DFT results

CrCoBa$_{2}$O$_{6}$ in Fm-3m / r2SCAN+U / calculated smallest direct gap 0.72 eV
InAgS$_{2}$ in R-3m / HSE06 / calculated smallest direct gap 0.86 eV [expt.: InAgS2 (chalcopyrite, I-42d): band gap = 1.9 eV (direct, at unspecified low temperature, electroreflectance)]
TiAlRbO$_{4}$ in Pna2$_{1}$ / r2SCAN / calculated smallest direct gap 5.16 eV
ScZn$_{2}$SbO$_{6}$ in R3 / HSE06 / calculated smallest direct gap 4.58 eV / crystallographic density D$_{x}$ 5.90 g/cm^3
TiGa$_{2}$Sr$_{3}$O$_{8}$ in P2$_{1}$ / HSE06 / calculated smallest direct gap 4.81 eV
SnIn$_{2}$MgP$_{4}$ in Pmn2$_{1}$ / HSE06 / calculated smallest direct gap 1.87 eV
MoAsTe in R-3m / HSE06 / calculated smallest direct gap 1.20 eV
rhombohedral LaAlO3 in R-3c / HSE06 / calculated smallest direct gap 5.37 eV [expt.: band gap = 5.6 eV (single crystal, optical measurement)]
Zn$_{2}$As$_{3}$Br in C2/c / HSE06 / calculated smallest direct gap 2.33 eV / crystallographic density D$_{x}$ 5.24 g/cm^3 / formation energy with respect to competing phases 41 meV per atom
TiOBr in Pmmn / HSE06+D3 / calculated smallest direct gap 2.27 eV / crystallographic density D$_{x}$ 4.40 g/cm^3 [expt.: band gap = 2.0 eV (single crystal, transmittance edge), density = 4.24 g/cm³ (orthorhombic, X-ray diffraction)]
elpasolite InNaCs$_{2}$F$_{6}$ / HSE06 / calculated smallest direct gap 7.87 eV
Hf$_{2}$CeO$_{6}$ in Pca2$_{1}$ / r2SCAN / calculated smallest direct gap 2.10 eV
Ni$_{3}$Na$_{2}$S$_{4}$ in Fddd / HSE06 / calculated smallest direct gap 2.07 eV
HgCl$_{2}$ in Pnma / HSE06 / calculated smallest direct gap 4.13 eV [expt.: optical gap = 4.45 eV (300 K, optical absorption edge)]
TaI$_{2}$F$_{7}$ in C2/c / HSE06 / calculated smallest direct gap 2.23 eV
Li3Ge4Cl11 in P-1 / HSE06 / calculated smallest direct gap 3.57 eV
Ti$_{2}$AcLiO$_{6}$ in Pmm2 / HSE06 / calculated smallest direct gap 3.80 eV
Hg(CNO)2 in R-3m / HSE06 / calculated smallest direct gap 5.37 eV
LuAlCO in R-3m / r2SCAN / calculated smallest direct gap 1.74 eV
beta-HfNI / HSE06 / calculated smallest direct gap 2.95 eV
KNa2BN2 in I4/mmm / r2SCAN / calculated smallest direct gap 2.83 eV
Ag$_{3}$NbSbO$_{14}$P$_{3}$ in Cc / HSE06 / calculated smallest direct gap 2.80 eV / calculated SOC-corrected band gap 2.74 eV
AlCs$_{3}$Cl$_{6}$ in Fm-3m / HSE06 / calculated smallest direct gap 5.94 eV / crystallographic density D$_{x}$ 3.04 g/cm^3
PdRb$_{2}$O$_{2}$ in I4/mmm / HSE06 / calculated smallest direct gap 1.83 eV
Cs2NaBiCl6 in Fm-3m / HSE06 / calculated smallest direct gap 4.85 eV
Rb2KBiBr6 in Fm-3m / HSE06 / calculated smallest direct gap 4.29 eV
CdN$_{2}$H$_{6}$Br$_{2}$ in Cmm2 / HSE06+D3 / calculated smallest direct gap 4.63 eV / crystallographic density D$_{x}$ 3.51 g/cm^3 / formation energy with respect to competing phases -44 meV per atom
VO$_{2}$F in P1 / HSE06 / calculated smallest direct gap 3.18 eV
TlBr in P63/mmc / HSE06 / calculated smallest direct gap 2.52 eV [expt.: TlBr (Pm-3m): smallest direct gap = 3.02 eV]
Ge$_{2}$AsP in Pnma / HSE06 / calculated smallest direct gap 0.40 eV
Sr3ClF5 in Amm2 / r2SCAN / calculated smallest direct gap 6.69 eV
Hf3ZrO4Se4 in R3 / HSE06 / calculated smallest direct gap 3.77 eV